First-principles data

Calculations on cotunnite-type SnCl2 (Pnma) with DFT (PBEsol) yield a unit-cell parameter a of 7.685 Å, a length of lattice vector b of 4.311 Å and a lattice constant c of 9.265 Å. In the lab, SnCl2 (Pnma) shows a = 7.793, b = 4.43, c = 9.207 Å (diffraction, on the paper's own axes).
Calculations on cubic BaTiO3 (Pm-3m) with rVV10 yield a modulus of elasticity in shear (isotropic) of 108 GPa, an isotropic Young's modulus of 266 GPa, a Poisson's ratio of a randomly oriented polycrystal of 0.234, an elastic modulus C11 of 288 GPa, an elastic modulus C12 of 106 GPa and an elastic modulus C13 of 106 GPa. Experimentally, it has a Young's modulus of 120 GPa (cubic, ceramic, above Tc), a C11 of 214 GPa (cubic) and a C12 of 140 GPa (cubic). Experimentally, BaTiO3 (P4mm) has a Poisson's ratio of 0.3 (ceramic, poled, 5.55 g/cm3). Experimentally, BaTiO3 (tetragonal, P4mm) has a shear modulus of 67 GPa (293 K, polycrystal average from single-crystal data).
Calculations on CaAl2Si2O7(OH)2·H2O (Cmcm, no. 63) with LAK yield a formation energy from the elements of -2.6 eV per atom. As measured, CaAl2Si2O7(OH)2·H2O (Cmcm) has a formation enthalpy of -4879.1 kJ/mol for CaAl2Si2O7(OH)2(H2O) (lawsonite, single crystal).
Calculations on SbF3 (Ama2) with r2SCAN+rVV10 yield a theoretical band gap of 5.1 eV. Measurements on it find an optical gap of 4.3 eV (UV-vis-NIR absorption edge).